{"compound": "U₂Ir₂In", "space_group": "P4/mbm", "method": "LDA", "net spin moment [μ_B/atom]": 0.14}
{"compound": "NpPt(010) slab", "space_group": "Cmcm", "system": "20.6 Å thin film", "method": "GGA-PBEsol", "net spin moment [μ_B/atom]": 1.99}
{"compound": "Fe₂Co₂Ni(112̄0) slab", "space_group": "R3m", "system": "4.9 Å thin film", "method": "AM05", "net spin moment [μ_B/atom]": 1.95}
{"compound": "LaCoNiP₂", "system": "thin (100)-oriented layer, ca. 8 Å thick", "method": "BLYP", "net spin moment [μ_B/atom]": 0.00}
{"compound": "Pt5Ni4", "space_group": "C2/m", "method": "r²SCAN", "net spin moment [μ_B/atom]": 0.63}
{"compound": "Ni₅Ge", "system": "thin (100)-oriented layer, roughly 11 Å in thickness, outermost Ni sites occupied by Pt", "method": "GGA-PBEsol", "net spin moment [μ_B/atom]": 0.13}
{"compound": "Fe₄Pt₂Pd₃(100) slab", "space_group": "C2/m", "system": "12.0 Å thin film", "method": "GGA-PBEsol", "net spin moment [μ_B/atom]": 1.56}
{"compound": "Mg₂ZnCoF₈", "space_group": "P1̄", "method": "r2SCAN+rVV10", "net spin moment [μ_B/atom]": 0.25}
{"compound": "Nb₅WMn₄(101) slab", "space_group": "P4/mmm", "system": "12.0 Å thin film", "method": "HSE", "net spin moment [μ_B/atom]": 0.36}
{"compound": "RbNdO2", "space_group": "R-3m", "method": "r²SCAN", "net spin moment [μ_B/atom]": 0.75}
{"compound": "MnZn₂N₃(100) slab", "space_group": "Cmc2₁", "system": "14.1 Å thin film", "method": "GGA-PBEsol", "remark": "not the ground state", "net spin moment [μ_B/atom]": 0.29}
{"compound": "Fe₃Mo₃Co", "space_group": "I4mm", "method": "GGA-PBEsol", "net spin moment [μ_B/atom]": 0.99}
{"compound": "OsHCl₆", "space_group": "C2/m", "method": "r2SCAN+D3(BJ)", "net spin moment [μ_B/atom]": 0.38}
{"compound": "SrScHfPt2", "system": "(100) film, about 9 Å thick, with Ni for the outermost Pt", "method": "GGA-PBEsol", "net spin moment [μ_B/atom]": 0.04}
{"compound": "tetragonal Heusler MnRh₂Sb(100) slab", "system": "4.1 Å thin film", "method": "GGA-PBEsol", "net spin moment [μ_B/atom]": 1.18}
{"compound": "NiGeO₃(0001) slab", "space_group": "R3̄", "system": "9.1 Å thin film", "method": "HSE", "net spin moment [μ_B/atom]": 0.40}
{"compound": "Cs₂KMoBrCl₅", "space_group": "I4mm", "method": "HSE", "net spin moment [μ_B/atom]": 0.30}
{"compound": "FrCrSe₂(112̄0) slab", "space_group": "R3̄m", "system": "3.9 Å thin film", "method": "optB86b-vdW+U", "net spin moment [μ_B/atom]": 0.75}
{"compound": "MgTiZn2", "system": "(110) film, about 9 Å thick, with Ag for the outermost Mg", "method": "r²SCAN", "remark": "doubtful", "net spin moment [μ_B/atom]": 0.13}
{"compound": "CrFe3Ir4", "space_group": "I4/mmm", "method": "BEEF-vdW", "net spin moment [μ_B/atom]": 0.65}
{"compound": "Mn2Fe2Co3", "space_group": "Imm2", "system": "(100) surface, 3.6 Å film", "method": "GGA-PBEsol", "remark": "doubtful", "net spin moment [μ_B/atom]": 1.93}
{"compound": "MoCo₅(101̄0) slab", "space_group": "P6̄2m", "system": "11.3 Å thin film", "method": "r²SCAN", "remark": "doubtful", "net spin moment [μ_B/atom]": 1.23}
{"compound": "ErTiGe(001) slab", "space_group": "P4/nmm", "system": "7.6 Å thin film", "method": "r²SCAN", "net spin moment [μ_B/atom]": 1.14}
{"compound": "Ni₄CoAu₂In₃", "space_group": "Pm", "method": "r²SCAN", "net spin moment [μ_B/atom]": 0.21}
{"compound": "Co₂FeGe", "space_group": "Pm3̄m", "experiment": "Co2FeGe (full-Heusler, Fm-3m): saturation moment per atom 1.435 μB", "method": "r²SCAN", "net spin moment [μ_B/atom]": 1.50}
{"compound": "CoPt₃(100) slab", "space_group": "I4/mmm", "system": "7.6 Å thin film", "method": "GGA-PBEsol", "net spin moment [μ_B/atom]": 0.71}
{"compound": "ordered Mn₂Ga₀.₅Al₂.₅(100) slab", "space_group": "C2/m", "system": "11.8 Å thin film", "method": "BLYP", "net spin moment [μ_B/atom]": 1.01}
{"compound": "MgNiN(110) slab", "space_group": "P4/mmm", "system": "13.2 Å thin film", "method": "GGA-PBEsol", "net spin moment [μ_B/atom]": 0.02}
{"compound": "CuGeO₃ (copper metagermanate)", "space_group": "C2/m", "system": "isolated sheet, 2 monolayers", "method": "r2SCAN+D3(BJ)", "remark": "not the ground state", "net spin moment [μ_B/atom]": 0.20}
{"compound": "Mn₅FeNi₄", "space_group": "P4/m", "method": "EV93", "net spin moment [μ_B/atom]": 2.34}
{"compound": "U₂Pt₂In", "space_group": "P4/mbm", "method": "OFR2", "remark": "not the ground state", "net spin moment [μ_B/atom]": 0.76}
{"compound": "K₂AgVSe₄(100) slab", "space_group": "Fddd", "system": "7.3 Å thin film", "method": "HISS", "net spin moment [μ_B/atom]": 0.10}